Computed values

[MACE-MPA-0 (machine-learned potential)] MnNi5 (Cmmm) (remark: without LO-TO splitting): highest-frequency Γ mode without LO–TO splitting = 251 cm⁻¹
[DFT (LDA)] orthorhombic Ti4Bi2Sb5As (Amm2), +2.4% biaxial strain in the (010) plane: volume per atom = 21.4 Å3/atom
[rVV10] triclinic Al2Ti4O11 (P-1): volume per atom = 13.9 Å3/atom
[rVV10] monoclinic GaBrI2 (C2/m): ΔE_f = -0.89 eV/atom
[PBEsol+D3] AuIn2 (Fm-3m), +1.5% uniaxial strain along [110] (remark: without LO-TO splitting): highest-frequency Γ mode without LO–TO splitting = 132 cm⁻¹
[BLYP] tetragonal CoMn3Ni4 (P4/mmm), +2.4% uniaxial strain along [110], other dimensions held (remark: not the ground state): D(E) averaged from about 0.2 eV below to about 0.2 eV above E_F = 1.334 states/eV per atom, spin polarization around the Fermi energy = 14.70 %, largest on-site spin moment = 1.723 Bohr magnetons
[DFT (r2SCAN)] CdZn5S4Te2 (Cm) (remark: doubtful): directionally averaged hole effective mass (harmonic mean) = 0.419 m_e
[DFT (PBEsol)] cubic TiPtSi (F-43m), at 4 GPa (remark: without LO-TO splitting): highest-frequency Γ mode without LO–TO splitting = 308 cm⁻¹
[PET-OMAD-S (machine-learned potential)] orthorhombic W3Ta8Mo (Immm), at 16 GPa: wavenumber of the lowest-lying optical phonon at the Brillouin zone centre (negative if imaginary) = 93.42 cm⁻¹
[r²SCAN+D3(BJ)] trigonal TiSnS2Se2 (P-3m1), on the lattice of TiPtS2Se2: mean nearest-neighbour distance = 2.538 angstrom, mean Sn-site bond distance (CN = 6) = 2.631 angstrom
[DFT (r2SCAN)] trigonal KNaSnF6 (P312): electron effective mass m* = 0.73 m_e
[SCAN+rVV10] rhombohedral ZrMo2N3 (R32): D(E) averaged from about 0.4 eV below to about 0.4 eV above E_F = 0.467 states/eV per atom
[MACE-MPA-0 (machine-learned potential)] hexagonal HfPtGa (P6_3/mmc): volume per atom = 17.1 Å3/atom
[vdW-DF2] tetragonal LiAgAlGaS4 (I-4): ΔE_f = -1.09 eV/atom
[DFT (LDA)] hexagonal TaTi3CN3 (P-6m2) (remark: doubtful: it includes the strain energy of another functional's geometry): ΔE_f = -1.73 eV/atom
[DFT (PBEsol)] MgAl2GeO6 (R3) (remark: without LO-TO splitting): highest-frequency Γ mode without LO–TO splitting = 715 cm⁻¹
[DFT (PBEsol)] tetragonal MoPd8 (I4/mmm): bulk modulus B = 218 GPa
[hybrid DFT (HSE06)] hexagonal RhIn (P6_3/mmc): volume per atom = 18.8 Å3/atom; vs experiment: RhIn (Pm-3m): volume 16.32 Å³/atom (diffraction)
[DFT (PBEsol)] Mg2Cd2BeTe5 (R3m): Debye temperature from elastic constants = 180.1 K
[SCAN] trigonal TlCdRhCl6 (P312) (remark: doubtful: it includes the strain energy of another functional's geometry): ΔE_f = -1.11 eV/atom
[r²SCAN+D3(BJ)-ATM+SOC] orthorhombic HfZrCN (Pmm2): theoretical VBM–CBM gap = 0.00 eV
[DFT (r2SCAN)] orthorhombic silver aluminium selenide (AgAlSe2) (Pmn2_1): theoretical VBM–CBM gap = 0.34 eV; vs experiment: AgAlSe2 (I-42d): band gap 2.55 eV
[LC-ωPBE] tetragonal SrCd3S4 (P4/mmm): theoretical lowest direct bandgap = 6.778 eV
[DFT (r2SCAN)] tetragonal magnesium silicon nitride (MgSiN2) (I-42d), at 15 GPa: theoretical lowest direct bandgap = 4.270 eV; vs experiment: MgSiN2 (Pna21): smallest direct gap 6.35 eV (film, optical transmittance)